First-principles data

formula & symmetry & functional & result & measured \\
\hline
SrSnSe3 & P21/c & r2SCAN+rVV10 & electron occupation of the 5s subshell per tin atom 1.3; occupied Sn 5s band centre relative to the VBM -7.65 eV; electron occupation of the 5p subshell per tin atom 2.1; electron occupation of the 4p subshell per selenium atom 4.8; occupied Se 4p band centre relative to the VBM -1.87 eV & - \\
Na$_{2}$In$_{2}$B$_{2}$P$_{4}$O$_{18}$H$_{2}$ & P2$_{1}$/c & r2SCAN shifted to the HSE06 gap & refractive index at 589 nm for light polarized along b 1.60; n(589 nm) at 19° from the a axis 1.61; principal index of refraction at λ = 589 nm with vibration direction 51° from c 1.62 & - \\
Ta$_{2}$S & Pbcm & HSE06 & theoretical bandgap energy 0.00 eV & - \\
NaAlNpO5 & C2/c & r2SCAN+U & Al NQCC (absolute value) 2.50 MHz; highest zero-field quadrupole resonance frequency of the Al nuclei 0.663 MHz & - \\
BaSi(BO3)2 & R-3 & r2SCAN shifted to the HSE06 gap & direct absorption onset at α = 1 μm⁻¹ 7.23 eV; theoretical optical absorption onset relative to E$_{g}$ 0.55 eV; direct absorption onset at α = 10 μm⁻¹ 7.80 eV; optical absorption coefficient for vertical transitions at a wavelength of 589 nm 0.00 per μm; photovoltaic efficiency limit of a 0.5 μm film from direct optical transitions 0.0 % & - \\
Hf$_{4}$SiN$_{3}$ & P6$_{3}$/mmc & r²SCAN & optical dielectric constant (real part, 633 nm) -11; imaginary part of the dielectric constant at a wavelength of 633 nm 24 & - \\
Mn$_{2}$Pr$_{2}$O$_{3}$Se$_{2}$ & I4/mmm & r²SCAN & average volume of praseodymium atoms by Bader partitioning 18.5 Å3; average volume of manganese atoms by Bader partitioning 11.0 Å3; average volume of oxygen atoms by Bader partitioning 13.4 Å3; average volume of selenium atoms by Bader partitioning 30.2 Å3 & - \\
Ba$_{3}$Pb$_{2}$B$_{3}$O$_{9}$Br & C222$_{1}$ & r²SCAN & hole effective mass along [001] 1.1 mₑ; a-axis hole effective mass 1.1 mₑ; b-axis hole mass m$_{h}$,b 2.2 mₑ & - \\
Hf$_{4}$C$_{2}$AsS & P$\bar{6}$m2 & r²SCAN & bulk modulus B$_{0}$ 182 GPa & - \\
MnCaRb$_{2}$Br$_{6}$ & R$\bar{3}$ & r2SCAN+U+rVV10 & EFG V$_{zz}$ (Rb) 1.50 ×10²¹ V/m²; asymmetry parameter η of the Rb EFG tensor 0.00; Rb NQCC (absolute value) 4.85 MHz; highest zero-field quadrupole resonance frequency of the Rb nuclei 2.42 MHz; EFG V$_{zz}$ (Ca) 0.43 ×10²¹ V/m²; asymmetry parameter η of the Ca EFG tensor 0.00 & - \\
AgPd$_{9}$Zr$_{2}$ & P4/mmm & r²SCAN & ε″ (interband, 0.5 eV) 42; ε″ (interband, 0.75 eV) 40; ε″ (interband, 1 eV) 16; ε″ (interband, 1.25 eV) 12; ε″ (interband, 1.5 eV) 14; ε″ (interband, 2 eV) 38 & - \\
YNi2Al & Pmmn & r²SCAN & maximum ρλ over the transport axes 24.0 ×10⁻¹⁶ Ω m² & - \\
InVRh$_{2}$ & P4/mmm & r²SCAN & maximum sphere-projected spin moment 0.94 μB & - \\
Cr$_{2}$Al$_{3}$Y$_{3}$O$_{12}$ & Ia$\bar{3}$d & r2SCAN+U & EFG V$_{zz}$ (Cr) -0.45 ×10²¹ V/m²; asymmetry parameter η of the Cr EFG tensor 0.00; Cr NQCC (absolute value) 1.65 MHz; highest zero-field quadrupole resonance frequency of the Cr nuclei 0.823 MHz; EFG V$_{zz}$ (O) 3.30 ×10²¹ V/m²; asymmetry parameter η of the O EFG tensor 0.78 & - \\
RhPdSn4 & P4/mmm & r²SCAN & ratio of absorption cross-section to particle volume for a small sphere suspended in water at wavelengths of 400 to 700 nm 15 μm²/μm³; ratio of absorption cross-section to particle volume for a small sphere suspended in water at wavelengths of 700 to 1350 nm 6.3 μm²/μm³ & - \\
BaPbB$_{2}$O$_{6}$ & R$\bar{3}$ & r²SCAN & ∂E$_{g}$/∂p 67.8 meV/GPa; theoretical volume deformation potential of the band gap a$_{V}$ -6.21 eV; theoretical hydrostatic deformation potential of the lowest direct gap (dE/d ln V) -5.84 eV; bulk modulus under hydrostatic loading 91.6 GPa & - \\
BaPtO3 & P63cm, #185 & r2SCAN shifted to the HSE06 gap & refractive index n (λ → ∞) 2.18; high-frequency dielectric constant 4.76; refractive index at a wavelength of 589 nm 2.25; Δn(λ → ∞) 0.285; birefringence value (Δn) at λ = 589 nm 0.316; ν$_{d}$ 24 & - \\
Li$_{2}$MgSiO$_{4}$ (lithium magnesium orthosilicate) & P2$_{1}$/c & r²SCAN & n-type DOS effective mass 0.51 mₑ; conduction band effective density of states N$_{c}$ at 300 K 9.2e+18 cm^-3; splitting between the lowest and second-lowest conduction bands 1.26 eV; hole effective mass m$_{h}$* 5.6 mₑ; hole density-of-states effective mass 9.3 mₑ; effective density of states in the valence band at 300 K 7.2e+20 cm^-3 & - \\
Tc$_{5}$Nb$_{4}$Ti & P4/mmm & r²SCAN & reflectance at a wavelength of 450 nm 58 %; reflectance at a wavelength of 550 nm 61 %; reflectance at a wavelength of 633 nm 67 %; reflectance at a wavelength of 650 nm 67 % & - \\
Sr2TeO5 & Cmcm & r²SCAN & theoretical bandgap energy 2.84 eV & - \\
Os$_{2}$KO$_{6}$ & P$\bar{1}$ & r²SCAN & shear modulus 59.7 GPa; modulus of elasticity 150 GPa; Poisson ratio 0.26; theoretical density 7.70 g/cm3; bulk modulus under hydrostatic loading 89.3 GPa; A$_{U}$ 1.1 & Os2KO6 (Fd-3m): bulk modulus = 154 GPa (295 K, synchrotron powder XRD in a diamond anvil cell to 32.5 GPa) \\
MoSe6ICl6 & P-1 & r2SCAN+U+rVV10 & formation energy relative to the convex hull 47 meV atom⁻¹; theoretical density 3.94 g/cm3; formation energy with SOC -0.451 eV per atom & - \\
Zn$_{4}$Ag$_{3}$MgBa$_{2}$ & P$\bar{4}$m2 & r²SCAN & bandwidth of hyperbolic dispersion 0.00 eV; mean ε2 over 800–2500 nm (interband only, no Drude term) 43 & - \\
InZnLaSe$_{3}$ & P2$_{1}$/m & r2SCAN+rVV10 & effective electron mass at 24° to the [101] direction 0.44 mₑ; electron effective mass along [010] 0.49 mₑ; effective electron mass at 9° to the [10$\bar{1}$] direction 0.95 mₑ & - \\